C12: theory against experiment

### GdB6 (Pm-3m)
| source | value | notes |
|---|---|---|
| experiment | 51 GPa | single crystal, 200 K, ultrasonic |
| r²SCAN | 23.9 GPa | calculated |
| GGA-PBE | 20.58 GPa | calculated |
| r2SCAN+D3 | 23.6 GPa | calculated |
| HSE | 27.4 GPa | calculated |
| GGA-PBEsol | 22.2 GPa | calculated |

### Se (P3121)
| source | value | notes |
|---|---|---|
| experiment | 7.1 GPa | hexagonal, single crystal, 300 K |
| DFT-LDA | 15.2 GPa | calculated |
| PET-OMAD-S+D3(BJ) (machine-learned potential) | 29.01 GPa | calculated |
| PBE+D3(BJ) | 9.33 GPa | calculated |
| GGA-PBEsol | 10.41 GPa | calculated |
| PBE+D4 | 10.2 GPa | calculated |

### alpha-quartz-type GaAsO4
| source | value | notes |
|---|---|---|
| experiment | 21.1 GPa | single crystal, Brillouin spectroscopy |
| GGA-PBE | 19.3 GPa | calculated |
| PBE0 | 18.2 GPa | calculated |
| GGA-PBEsol | 20.3 GPa | calculated |
| r²SCAN | 22.4 GPa | calculated |
| HSE | 18.3 GPa | calculated |

### CeRu2Si2 (I4/mmm)
| source | value | notes |
|---|---|---|
| experiment | 67 GPa | tetragonal ThCr2Si2-type, 300 K, elastic constants reported in earlier work |
| DFT-LDA | 170 GPa | calculated |
| optB88-vdW | 138 GPa | calculated |
| rVV10 | 128 GPa | calculated |
| HSEsol | 126 GPa | calculated |
| vdW-DF-cx | 155 GPa | calculated |

### rock-salt TaC
| source | value | notes |
|---|---|---|
| experiment | 150 GPa | B1, single crystal, neutron data |
| GGA-PBE | 126.1 GPa | calculated |
| PBE0 | 124 GPa | calculated |
| DFT-LDA | 134.1 GPa | calculated |
| r²SCAN | 136 GPa | calculated |
| HSE | 130.9 GPa | calculated |

### samarium gallium garnet (Sm3Ga5O12)
| source | value | notes |
|---|---|---|
| experiment | 113.5 GPa | garnet |
| experiment | 113.52 GPa | garnet, single crystal, 293 K |
| r²SCAN | 118 GPa | calculated |

### body-centered cubic Na
| source | value | notes |
|---|---|---|
| experiment | 6.24 GPa | 300 K |
| experiment | 6.1 GPa | bcc, single crystal, 298 K |
| experiment | 6.3 GPa | - |
| DFT-LDA | 8.7 GPa | calculated |
| GGA-PBEsol | 7.4 GPa | calculated |
| vdW-DF | 7.75 GPa | calculated |
| r²SCAN | 7.18 GPa | calculated |
| GGA-PBE | 7.31 GPa | calculated |

### Ta (Im-3m)
| source | value | notes |
|---|---|---|
| experiment | 157 GPa | cubic, single crystal, 298 K, adiabatic |
| experiment | 161 GPa | bcc, single crystal, 298 K |
| experiment | 157.4 GPa | single crystal, 300 K |
| WC | 169.3 GPa | calculated |
| HSE | 169 GPa | calculated |
| GGA-PBEsol | 168.9 GPa | calculated |
| DFT-LDA | 176.5 GPa | calculated |
| GGA-PBE | 161 GPa | calculated |

### Zn4B6O13 (I-43m)
| source | value | notes |
|---|---|---|
| experiment | 137.6 GPa | ultrasonic resonance |
| r²SCAN | 144 GPa | calculated |

### cubic CoO (Fm-3m)
| source | value | notes |
|---|---|---|
| experiment | 144 GPa | - |
| experiment | 146.99 GPa | single crystal, 298 K |
| PET-OMat-S (machine-learned potential) | 114.5 GPa | calculated |
| r²SCAN | 115 GPa | calculated |

### HgTe (F-43m)
| source | value | notes |
|---|---|---|
| experiment | 38.1 GPa | zincblende, 290 K |
| r²SCAN | 34.92 GPa | calculated |
| HSE | 34.5 GPa | calculated |
| GGA-PBEsol | 36.78 GPa | calculated |
| PET-OMat-S+D3(BJ) (machine-learned potential) | 35.25 GPa | calculated |
| DFT-LDA | 41.8 GPa | calculated |

### 3C-SiC (F-43m)
| source | value | notes |
|---|---|---|
| experiment | 142 GPa | β, single crystal, 298 K |
| experiment | 132 GPa | give or take 10 |
| experiment | 136 GPa | 3C |
| DFT-LDA | 141.3 GPa | calculated |
| HSE | 141 GPa | calculated |
| GGA-PBE | 126.8 GPa | calculated |
| r²SCAN | 133.5 GPa | calculated |
| GGA-PBEsol | 137 GPa | calculated |